First-principles data

Within r2SCAN meta-GGA, IrNi3Ca2P4 (space group P-4m2, #115) is found to have a resistivity–mean free path product along the worst axis of 28.0 ×10⁻¹⁶ Ω m².
Within r2SCAN meta-GGA, Ag2Mg10Ba (space group Fmmm, #69) is found to have a principal component of the electric field gradient at the barium site of 3.88 ×10²¹ V/m², a η_Q(Ba) of 0.08, a magnitude of e²qQ/h at the Ba site of 22.1 MHz, a highest-frequency Ba NQR line of 11.1 MHz, a principal component of the electric field gradient at the silver site of -3.49 ×10²¹ V/m² and a η_Q(Ag) of 0.27.
Within r2SCAN meta-GGA, RuAcSiH (space group P4/nmm, #129) is found to have an unscreened free-carrier plasma energy ħω_p of 2.51 eV, a minimum unscreened ħω_p over polarizations of 2.38 eV, a lowest plasmon frequency of 13.84 eV, a solar absorptance α_s (opaque) of 57 %, a luminous transmittance of a 10 nm thick film of 36 % and a hyperbolic spectral bandwidth Δ(ħω) of 0.00 eV.
Rb3CuTe2 (space group R-3c) was studied in r2SCAN+rVV10, where its electron effective mass in the ab plane equals 0.39 mₑ and its electron effective mass m_e* along the c direction equals 0.28 mₑ.
LiLa4NiO8 (space group Cmmm) was studied in r2SCAN+U, where its K/μ equals 1.80, its longitudinal acoustic velocity equals 6.12 km/s, its shear sound velocity equals 3.46 km/s, its average sound velocity equals 3.85 km/s, its Debye temp. equals 487 K and its lower limit of lattice thermal conductivity equals 1.3 W/(m·K).
Cr2Ni9Zn (space group P4/mmm) was studied in r2SCAN meta-GGA, where its hyperbolic spectral bandwidth Δ(ħω) equals 0.00 eV and its mean interband ε″ (800–2500 nm) equals 58.
PuNa3Br6 (space group R3, #146) was studied in r2SCAN+rVV10, where its local magnetic moment on Pu equals 4.80 Bohr magnetons.
Within r2SCAN meta-GGA, TbNi4Si (space group Cmmm) is found to have an average QTAIM atomic volume of Tb of 15.3 Å^3, an average QTAIM atomic volume of Ni of 12.8 Å^3 and an average QTAIM atomic volume of Si of 13.2 Å^3.
CeLi2TeO6 (space group R-3, #148) was studied in r2SCAN shifted to the HSE06 gap, where its optical absorption edge at 1 μm⁻¹ (direct transitions only) equals 3.75 eV, its calculated optical absorption onset relative to E_g equals 0.15 eV, its optical absorption edge at 10 μm⁻¹ (direct transitions only) equals 4.02 eV, its direct optical absorption coefficient α at λ = 589 nm equals 0.00 per μm and its ideal solar cell efficiency for a 0.5 μm thick absorber with direct absorption only equals 0.4 %.
NpSi (space group Cmcm) was studied in r2SCAN meta-GGA, where its E_form equals -0.60 eV/atom.
Within r2SCAN+U, MnZnAg2O4 (space group P2/m, #10) is found to have a magnitude of e²qQ/h at the Mn site of 36.5 MHz and a highest-frequency Mn NQR line of 10.1 MHz.
RhRuTa6 (space group I4/mmm, #139) was studied in r2SCAN meta-GGA, where its average QTAIM atomic volume of Ta equals 16.1 Å^3, its average QTAIM atomic volume of Ru equals 19.2 Å^3 and its average QTAIM atomic volume of Rh equals 18.8 Å^3.
B1 MgSe was studied in r2SCAN meta-GGA, where its DOS effective mass m_d* of the conduction band equals 0.66 mₑ, its electron effective density of states (Nc) at 300 K equals 1.3e+19 cm⁻³, its ΔE to next CB equals 2.03 eV, its m_h* equals 0.83 mₑ, its m*_DOS,h equals 3.6 mₑ and its effective density of states in the valence band at 300 K equals 1.7e+20 cm⁻³.
Sn3RhMg (space group C2/m, #12) was studied in r2SCAN meta-GGA, where its E_form equals -0.24 eV/atom.
Within r2SCAN+rVV10, NaInHfCl6 (space group P-31c) is found to have a first-neighbor distance r(Hf–Cl) of 2.46 angstrom, a first-neighbor distance r(Na–Cl) of 2.76 angstrom and a first-neighbor distance r(In–Cl) of 3.11 angstrom.
Pt2AgO6 (space group P-31m, #162) was studied in r2SCAN meta-GGA, where its partial DOS of Ag 4d states at E_F per eV and Ag atom equals 0.42, its partial DOS of Pt 5d states at E_F per eV and Pt atom equals 0.77 and its partial DOS of O 2p states at E_F per eV and O atom equals 0.54.
Within r2SCAN+rVV10, C2H10Li2N2O8S2 (space group C2/c, #15) is found to have a volume per atom of 8.4 Å³/atom. Experimentally, it has a volume of 8.79 Å³/atom (293 K, diffraction).
Ba2As (space group I4/mmm, #139) was studied in r2SCAN+rVV10, where its mean Bader effective charge Q_B of Ba equals 0.96 e and its mean Bader effective charge Q_B of As equals -1.92 e.
InCoTiHf (space group P4mm, #99) was studied in r2SCAN meta-GGA, where its first-neighbor distance r(Ti–Co) equals 2.62 angstrom, its first-neighbor distance r(Hf–Co) equals 2.77 angstrom and its first-neighbor distance r(Ti–In) equals 2.92 angstrom.
Within r2SCAN shifted to the HSE06 gap, PaMnNaN3 (space group C2/m, #12) is found to have an index of refraction at 589 nm for light polarized perpendicular to the ab-plane of 2.94, an index of refraction for a-polarized light (589 nm) of 3.33 and a n_b(589 nm) of 3.82.
AlCo3Mn2 (space group Cmmm, #65) was studied in r2SCAN meta-GGA, where its elastic stiffness constant C11 equals 385 GPa, its elastic stiffness constant C12 equals 53.1 GPa, its elastic stiffness constant C13 equals 147 GPa, its elastic stiffness constant C22 equals 387 GPa, its elastic stiffness constant C23 equals 144 GPa and its elastic stiffness constant C33 equals 308 GPa.
KNa2O2H (space group I4mm, #107) was studied in r2SCAN meta-GGA, where its volume per atom equals 13.2 Å³/atom.
Within r2SCAN meta-GGA, MoFeN2 (space group P63/mmc, #194) is found to have a crystal density of 7.69 g cm⁻³.
Within r2SCAN+rVV10, ZnK2SbH (space group P21/m, #11) is found to have a calculated smallest direct band-gap energy E_g,dir of 2.05 eV and a calculated energy gap including spin-orbit interaction of 1.96 eV.